Computed values

Crystal; Space group; Case; Theory; Remark; Result; measured
Zn3STe2; I-4m2; -; PET-MAD-S 1.6+D3(BJ) (machine-learned potential); doubtful; "mean κ_lat (T = 300 K) 13.55 W/(m K); κL (⊥ c, 300 K) 14.87 W/(m K); average lattice thermal conductivity of the isotopically pure crystal at 300 K 14.17 W/(m K)"; -
B3 zinc oxide; -; 2 GPa; PET-MAD-S 1.6+D3(BJ) (machine-learned potential); -; "mean κ_lat (T = 300 K) 63.66 W/(m K); average lattice thermal conductivity of the isotopically pure crystal at 300 K 72.98 W/(m K)"; ZnO (P63mc) at ambient pressure: thermal conductivity = 60 W/(m K) (300 K)
delafossite CuAlO2; R-3m; at 12 GPa; PET-OMat-S+D3(BJ) (machine-learned potential); -; "mean κ_lat (T = 300 K) 71.86 W/(m K); κL (⊥ c, 300 K) 71.38 W/(m K); c-axis lattice thermal conductivity at 300 K 72.84 W/(m K); average lattice thermal conductivity of the isotopically pure crystal at 300 K 72.98 W/(m K)"; CuAlO2 (delafossite, R-3m) at ambient pressure: thermal conductivity = 3.5 W/(m K) (298 K), thermal conductivity = 3.5 W/(m K) (298 K, bulk material)
Be2TeSe; P-4m2; -; PET-OMAD-S+D3(BJ) (machine-learned potential); -; "mean κ_lat (T = 300 K) 66.81 W/(m K); κL (⊥ c, 300 K) 72.17 W/(m K); c-axis lattice thermal conductivity at 300 K 56.10 W/(m K); average lattice thermal conductivity of the isotopically pure crystal at 300 K 102.8 W/(m K)"; -
Ca2PI; R-3m; 2 GPa; PET-OMat-S (machine-learned potential); -; "mean κ_lat (T = 300 K) 3.290 W/(m K); κL (⊥ c, 300 K) 3.730 W/(m K); c-axis lattice thermal conductivity at 300 K 2.410 W/(m K); average lattice thermal conductivity of the isotopically pure crystal at 300 K 3.305 W/(m K)"; -
K2S; Fm-3m; +1% uniaxial strain along [111]; PET-OMat-S (machine-learned potential); -; "mean κ_lat (T = 300 K) 2.862 W/(m K); κL (⊥ c, 300 K) 2.871 W/(m K); c-axis lattice thermal conductivity at 300 K 2.846 W/(m K); average lattice thermal conductivity of the isotopically pure crystal at 300 K 2.880 W/(m K)"; -
CaBe2P2; P-3m1; -; PET-OMat-S (machine-learned potential); -; "mean κ_lat (T = 300 K) 21.41 W/(m K); κL (⊥ c, 300 K) 24.05 W/(m K); c-axis lattice thermal conductivity at 300 K 16.13 W/(m K); average lattice thermal conductivity of the isotopically pure crystal at 300 K 22.05 W/(m K)"; -
stishovite (SiO2); P42/mnm; at 2.5 GPa; PET-MAD-S 1.6 (machine-learned potential); -; "mean κ_lat (T = 300 K) 80.67 W/(m K); κL (⊥ c, 300 K) 64.59 W/(m K); c-axis lattice thermal conductivity at 300 K 112.8 W/(m K); average lattice thermal conductivity of the isotopically pure crystal at 300 K 82.44 W/(m K)"; SiO2 (P42/mnm) at ambient pressure: thermal conductivity = 80 W/(m K) (single crystal, 295 K, time-domain thermoreflectance)